When Al5 As2 In1 P4 [#8] is calculated with DFT-PBE, the mean separation ⟨d⟩ between indium and its 4 closest neighbors is 2.554 Å and the mean separation ⟨d⟩ between aluminum and its 4 closest neighbors is 2.430 Å.

When B substituting for Zn (site 2 of 6) in Zn6S5Se [P3m1] (1 in 18) is calculated with DFT-PBE (remark: doubtful), the net magnetic moment of the simulation cell (spin only) is 0.375 μB and the max. atomic spin moment ms is 0.028 μB.

When the Ni-In compound Ni2In3 [#164] is calculated with r2SCAN+SOC, the calculated E_gap is 0.00 eV.

We ran DFT-PBEsol on Se substituting for B (site 2 of 4) in WMoB4 [R3m] (1 in 16) and found that its density of states N(E) averaged over approximately EF ± 0.4 eV is 0.254 states/eV per atom.

We ran PET-OMat-S (machine-learned potential) on a neutral Li vacancy (site 2 of 3) in Li6SiWS8 [P-42m] (32-atom cell, from the pure elements) and found that its E_f is 2.68 eV.

Experiment gives NiSi2 (Fm-3m) a work function of 5.03 eV. When the (111) CaF2-type NiSi2 surface (film 15.6 angstroms in thickness) is calculated with DFT (LDA), the WF is 4.76 eV.

When a neutral Cd-site vacancy (V_Cd) in ordered Cd0.5Zn0.5S [#160] (supercell size: 28 atoms) is calculated with DFT-PBE (remark: doubtful: the moment doesn't fit the electron count, so bands are partly filled on this k-mesh), the net magnetic moment of the simulation cell (spin only) is 1.746 μB and the max. atomic spin moment ms is 0.171 μB.

When a (110) slab of In-Sn compound InSn [#123] (film 11.7 angstroms in thickness) is calculated with DFT-PBE, the WF is 4.00 eV.

We ran DFT-PBE on a neutral Al-site vacancy (V_Al) in Nb2AlC MAX phase (32-site supercell, all Δμ = 0 relative to the elemental phases) (remark: doubtful) and found that its E_f is 3.21 eV.

We ran DFT (LDA) on P substituting for O in BiCuSeO [P4/nmm] (1 in 8) and found that its unit cell dimension a is 3.948 Å, its c is 8.862 Å, its avg. dopant–NN distance (4 neighbors) is 2.552 Å and its relative change in volume per atom is 4.863 %.

We ran optB88-vdW on the (10-10) surface of LiSbTe2 [P-3m1] (14.8 Å film) and found that its γ_surf is 0.39 J m-2.

We ran PET-MAD-S 1.6 (machine-learned potential) on Sc2GaAl3N6 (scandium gallium aluminum nitride) [#8] and found that its volume is 11.9 A^3/atom.

We ran revPBE on ordered Sn0.2Si0.8C [#44] and found that its effective mass of electrons is 0.29 mₑ.

We ran DFT-PBEsol on the Sc-Al-Ru compound Sc4Al3Ru [#229] (remark: doubtful) and found that its density of states N(E) averaged over approximately EF ± 0.4 eV is 0.451 states/eV per atom.

When neutral S on the W site (S_W) (site 2 of 3) in ordered W0.75Mo0.25S2 [#25] (supercell size: 24 atoms) is calculated with PBE+D3(BJ), the average outward movement of the atoms coordinating the defect site is 0.018 Å and the largest displacement of a host atom is 0.062 Å.

We ran DFT-PBEsol on a neutral Cu-site vacancy (V_Cu) in Al-Cu compound Al2Cu [#164] (supercell size: 27 atoms) and found that its density of states N(E) averaged over approximately EF ± 0.4 eV is 0.275 states/eV per atom.

When the Cs-Rb-Au-Sn compound Cs3RbAu7Sn2 [#160] is calculated with PET-OMat-S (machine-learned potential), the transverse elastic wave velocity in the polycrystal is 1.159 km/s and the Debye characteristic temperature from elastic data is 121.2 K.

When a freestanding sheet of Bi1 Ge2 Sb3 Te8 [#6] (1 layer thick) is calculated with rev-vdW-DF2, the calculated E_gap is 0.36 eV.

We ran optB88-vdW on a freestanding sheet of ordered W0.5Mo0.5Se2 [#51] (1 layer thick) and found that its harmonic average of the effective mass of holes over crystal directions is 0.563 mₑ.

When VMoN2 [P-6m2] is calculated with DFT (LDA), the density of states N(E) averaged over approximately EF ± 0.2 eV is 0.481 states/eV per atom and the average vF is 4.174 10⁵ m/s.

When the (100) surface of Cs3BrI2 [Cmmm] (15.7 Å film) is calculated with PBE+D3(BJ), the calculated E_gap is 3.66 eV.

We ran HSE06@PBE on the (100) Se1 Te8 surface [#5] (film 14.8 angstroms in thickness) and found that its calculated E_gap is 0.90 eV.

We ran DFT-r2SCAN on the (110) ordered PbTe0.25S0.25Se0.5 surface [#99] (film 15.4 angstroms in thickness) (remark: doubtful: it includes the strain energy of another functional's geometry) and found that its γ_surf is 0.19 J m-2.

When a (11-20) slab of GaAl2Sb3 (gallium aluminum antimonide) [#156] (film 6.5 angstroms in thickness) is calculated with DFT-PBEsol, the nearest-neighbor distance averaged over all atoms is 2.659 Å, the height difference between the highest and lowest nuclei in the film is 4.899 Å and the min. internuclear distance is 2.639 Å.

We ran rev-vdW-DF2 on an As dopant on a Se site (As_Se) (site 1 of 3) in S1 Se3 Sn1 Ti1 [#6] (16.7% As-doped) and found that its density of states N(E) averaged over approximately EF ± 0.4 eV is 0.285 states/eV per atom.

We ran DFT-PBE on a neutral Zr-site vacancy (V_Zr) in ZrTaIr2Si2 (zirconium tantalum iridium silicide) [#31] (24-site supercell, all Δμ = 0 relative to the elemental phases) and found that its E_f is 3.99 eV.

Measurements on TiCl4 (P21/c) find a volume of 29.62 Å³/atom (150 K, diffraction). When TiCl4 (titanium chloride) [#13] is calculated with DFT (LDA), the volume is 22.1 A^3/atom.

When Bi1 Na1 S1 Se1 [#160] is calculated with DFT-PBEsol, the wavenumber of the lowest-lying optical phonon at the Brillouin zone centre (negative if imaginary) is 83.32 cm^-1.

When the (010) ordered Ta0.5Nb0.5P2 surface [#8] (film 9.9 angstroms in thickness) is calculated with DFT-PBE, the γ_surf is 1.86 J m-2.

We ran DFT-PBE on the (110) C1 N2 Nb2 Ti1 surface [#107] (film 8.8 angstroms in thickness) and found that its γ_surf is 1.25 J m-2.

When a (010) slab of CsBaI3 (cesium barium iodide) [#62] (film 10.5 angstroms in thickness) is calculated with DFT-PBEsol, the ionization potential is 5.80 eV.

We ran r2SCAN+rVV10 on a sheet of 1T-SnSe2 [P-3m1] (2 layers) and found that its ionization potential is 6.27 eV.